DFT results

formula; space group; system; functional; remark; result; experimental value
LiNbO3-type MgTiO3; R3c; +2% biaxial strain in the (10-10) plane, other dimensions held; DFT (r2SCAN); -; static k value 21.9; unstrained MgTiO3 (R-3): static permittivity = 17.5 (298 K)
Si2TiS3Se3; P3m1; -; rVV10; -; wavenumber of the lowest-lying optical phonon at the Brillouin zone centre (negative if imaginary) 24.99 cm⁻¹; -
YAlIn2N4; P-42m; -; hybrid DFT (HSE06); -; atomic volume 14.6 Å³/atom; -
Ir3Ge; I4/mcm; -; DFT (r2SCAN); -; "ρ 18.80 g/cc; ⟨dNN⟩ 2.523 Å; cell length a 5.291 Å; c lattice constant 8.195 Å; mean bond length between the Ge site and its 8 nearest neighbours 2.564 Å"; -
LaTiPt2Zn; I-4m2; +2.25% biaxial strain in the (100) plane; DFT-PBEsol; -; "N(E) within ~0.2 eV of EF 0.989 states/eV per atom; energy relative to the unstrained structure 3.669 meV atom⁻¹; direction-averaged in-plane stress σip (positive for tension) 1.639 GPa"; -
NiGe; P4/nmm; -; DFT-PBEsol; -; atomic volume 12.8 Å³/atom; NiGe (Pnma): volume = 13.40 Å³/atom (diffraction)
SbGaS3; R3c; -; hybrid DFT (HSE06); -; ΔHf -0.34 eV atom⁻¹; -
Ga5AlN2Sb4; P3m1; -; DFT-PBEsol; without LO-TO splitting; highest Γ-point phonon frequency 602 cm⁻¹; -
Na2Ga2SSe3; C2; -; r2SCAN+D3(BJ); -; hole effective mass (harmonic mean over directions) 0.586 m0; -
InAlPAs; P3m1; -; DFT (LDA); -; ΔHf -0.35 eV atom⁻¹; -
rock-salt YN; Fm-3m; +1.2% shear strain between [001] and [110]; SG4; -; wavenumber of the lowest-lying optical phonon at the Brillouin zone centre (negative if imaginary) 189.9 cm⁻¹; -
HfSn2S5Se; P3m1; -; r2SCAN+D3(BJ); -; ΔHf -1.00 eV atom⁻¹; -
TiMoAl; P63/mmc; on the lattice of TiNbAl; MS2; -; N(E) within ~0.2 eV of EF 0.571 states/eV per atom; -
ordered In0.75Ga0.25N; P3m1; -; DFT-PBEsol; without LO-TO splitting; highest Γ-point phonon frequency 649 cm⁻¹; -
Na2La4Ta2S11O; P1; at 6 GPa; DFT (r2SCAN); -; "longest La–neighbour distance in the first coordination sphere 3.172 Å; volumetric strain -8.756 %"; -
SnGeBi2S5; R3m; -; hybrid DFT (HSE06); -; computed band gap 0.15 eV; -
YZn2Al2; I4/mmm; -; PET-OMat-S (machine-learned potential); -; atomic volume 18.6 Å³/atom; -
CoIn2Cu; P4/mmm; -; DFT (LDA); not the ground state; "N(E) within ~0.2 eV of EF 0.552 states/eV per atom; Fermi velocity averaged over the Fermi surface 4.573 10⁵ m/s; spin polarization P close to the Fermi level -26.03 %; max. atomic spin moment ms 0.582 Bohr magnetons"; -
Ga4Ge2TeSe; I-4; -; MS-PBEl; -; atomic volume 25.7 Å³/atom; -
Ba2Ag2AsSb; P-6m2; -; hybrid DFT (HSE06); without LO-TO splitting; highest Γ-point phonon frequency 162 cm⁻¹; -
LaYCu2Al6; Amm2; -; DFT-PBEsol; -; wavenumber of the lowest-lying optical phonon at the Brillouin zone centre (negative if imaginary) 100.8 cm⁻¹; -
K2Cd2OSe2; C2/m; -; sX-LDA; -; computed band gap 2.13 eV; -
LiBC4As4; P-43m; -; DFT (r2SCAN); -; hole effective mass (harmonic mean over directions) 2.291 m0; -
Ba3SrBi2O; Immm; -; DFT (r2SCAN); -; ΔHf -1.72 eV atom⁻¹; -
Hf3N2; R3m; -; AM05; doubtful: it includes the strain energy of another functional's geometry; ΔHf -1.42 eV atom⁻¹; -
MgY2ScN; P4/mmm; -; r2SCAN+D3(BJ)-ATM; -; ΔHf -0.90 eV atom⁻¹; -
BN; Fmm2; at 1.5 GPa; evGW0@r2SCAN; -; computed band gap 4.94 eV; BN (phase not stated) at ambient pressure: band gap = 6.4 eV (300 K, indirect)
CsSr2O6I; R3; -; DFT-PBEsol; -; atomic volume 17.8 Å³/atom; -
In3BP3As; R3m; -; DFT-PBEsol; without LO-TO splitting; highest Γ-point phonon frequency 699 cm⁻¹; -
BaZnOS; P3m1; -; DFT (LDA); without LO-TO splitting; highest Γ-point phonon frequency 549 cm⁻¹; -
CaRu2Ge2; I4/mmm; -; HISS; -; computed band gap 0.00 eV; -
In5N2P2As; R3m; +0.8% biaxial strain in the (0001) plane; DFT (r2SCAN); -; atomic volume 22.2 Å³/atom; -